Simulation summary

KSrFe₄As₄ [C2/m, monoclinic], +1% uniaxial deformation along [001], cell otherwise fixed
functional: LDA
calculated band gap: 0.00 eV

ScGaSi₂O₇ [C2, monoclinic]
functional: SevenNet-l3i5 (machine-learned potential)
remark: without LO-TO splitting
highest zone-center phonon: 1091 cm-1

RuCo₂NiSi₈ [P4/mmm, tetragonal]
functional: LDA (VWN)
density of states within about 0.4 eV of the Fermi level: 0.344 states/eV per atom

Pb₂TiTaO₆ [P4/mmm, tetragonal], +1.6% [110] uniaxial strain
functional: PBE
remark: doubtful
magnetic moment: 0.05 μB/atom

Ge₃Si₃N₈ [R3, rhombohedral], +0.5% [0001] uniaxial strain
functional: PET-OMAD-S (machine-learned potential)
volume: 10.5 Å³/atom

SnSi₁₁ [P3m1, trigonal]
functional: GFN1-xTB (tight binding)
remark: without LO-TO splitting
highest zone-center phonon: 466 cm-1

Mg3Cu2O4Cl2 [I4/mmm]
functional: LDA
volume: 12.0 Å³/atom

H₄CoO₂BrCl [Cm, monoclinic], magnetic moments reversed on every other (001) plane
functional: HSE06
calculated band gap: 4.37 eV

NaLiNb₂O₆ [R3, rhombohedral], biaxially strained by +1.2% in the (0001) plane
functional: PBEsol
strain normal to the (0001) plane: -0.683 %

S (sulphur) [P3₁21, trigonal]
functional: PBE
remark: doubtful: it relaxed to a cell whose proportions differ from the given one's by over 8%
lowest optical phonon at the zone centre (negative if imaginary): 54.78 cm⁻¹

VSSe, sheet
functional: PBEsol
remark: doubtful
work function: 5.47 eV

wurtzite aluminium antimonide [P6₃mc, hexagonal], biaxially strained by -0.75% in the (0001) plane
functional: PBE+D3(BJ)
volume: 28.9 Å³/atom
lab value: unstrained AlSb (F-43m): volume = 28.86 Å³/atom (diffraction)